crystal; symmetry; case; functional; c [Å]; D_calc [g/cm^3]; ⟨d_NN⟩ [Å]; minimum first-shell coordination distance d_min of Si [Å]; d_max from Si to its first coordination shell [Å]; ⟨ε_⊥⟩ [%]; experimental value
3R-CaSi2; R-3m; -1.2% uniaxial strain along [1-100]; PBEsol; 15.69; 2.451; 2.611; 2.391; 2.400; 0.272; "unstrained CaSi2 (3-layer polytype, R-3m): a = 3.825, c = 15.882 Å (powder X-ray diffraction); unstrained CaSi2 (C12, R-3m): density 2.5 g/cm³"